{"formula": "hcp Sn", "case": "at 4.5 GPa", "xc": "WC", "near-Fermi-level density of states (DOS, window half-width ≈ 0.2 eV) [states/eV per atom]": 0.472}
{"formula": "ordered Sn0.5Si1.5GeC", "sg": "Cm, no. 8", "case": "-1% uniaxial strain along [100]", "xc": "PET-OMat-S (machine-learned potential)", "strain energy per atom [meV atom⁻¹]": 1.149, "axial stress under uniaxial loading (tensile positive) [GPa]": -2.104}
{"formula": "KCsHCl", "sg": "P4mm, no. 99", "case": "+2.4% uniaxial strain along [001]", "xc": "HSE06@PBE", "theoretical energy band gap [eV]": 3.95}
{"formula": "K2TaNbO6", "sg": "P4/mmm", "xc": "LDA", "volume per atom [Å³ per atom]": 12.4}
{"formula": "BaSrHf2O6", "sg": "Fm-3m", "xc": "GGA-PBEsol", "electron effective mass m* [m_0]": 0.45}
{"formula": "FeLiF3", "sg": "Cmc2_1, no. 36", "case": "-1.2% biaxial strain in the (001) plane", "xc": "GGA-PBEsol", "net magnetization [μB/atom]": 0.00}
{"formula": "2H-Si0.5Ge0.5", "case": "started as wurtzite", "xc": "PET-MAD-S 1.6 (machine-learned potential)", "volume per atom [Å³ per atom]": 21.4}
{"formula": "Pb2GeSe3", "sg": "P-3m1", "xc": "GGA-PBEsol", "lowest Γ-point phonon frequency excluding acoustic modes (imaginary reported as negative) [cm-1]": 15.90}
{"formula": "GaAl3O6", "sg": "R3", "xc": "GGA-PBE", "theoretical minimum vertical band gap [eV]": 4.890, "experiment": "GaAl3O6 (alloy, R-3c): band gap = 7.88 eV (film, XPS energy-loss onset)"}
{"formula": "TiN", "case": "+1.5% shear strain between [001] and [110]", "xc": "GGA-PBE", "remark": "without LO-TO splitting", "highest Γ-point phonon frequency [cm-1]": 508}
{"formula": "Zn3Cd3STe5", "sg": "Cm, no. 8", "case": "-1% biaxial strain in the (001) plane", "xc": "GGA-PBEsol", "longest center-to-vertex distance in the S coordination polyhedron [Å]": 2.543, "lattice strain Δd/d0 of the (001) planes [%]": 0.697}
{"formula": "WGeO4", "sg": "Pnna, no. 52", "case": "+1% biaxial strain in the (010) plane", "xc": "PET-OMAD-S (machine-learned potential)", "volume per atom [Å³ per atom]": 13.2}